Experimentally, Eu3Fe5O12 (Ia-3d) has a C44 of 76.2 GPa (garnet). With BLYP, we obtain for Eu3Fe5O12 (space group Ia-3d, #230) a C33 of 198 GPa, a C44 of 56.8 GPa and a C66 of 56.8 GPa.
Experimentally, Be4B (P4/nmm) has a formation enthalpy of -18.8 kcal/mol (298 K). With MS2, we obtain for Be4B (space group P4/nmm, #129) a formation energy of 0.0 eV/atom.
As measured, NiP2 (C2/c) has a volume of 14.50 Å³/atom (diffraction). With optB86b-vdW, we obtain for monoclinic NiP2 an atomic volume of 15 A^3/atom.
Measurements on InCl3 (C2/m) find a = 6.415, b = 11.09, c = 6.292 Å (229.99 K, X-ray diffraction, on the paper's own axes). Calculations on InCl3 (space group C2/m, #12) with HSEsol yield a unit-cell parameter a of 6.431 Å, a lattice constant b of 11.133 Å, a lattice constant c of 6.704 Å and a lattice angle β of 107.20 deg.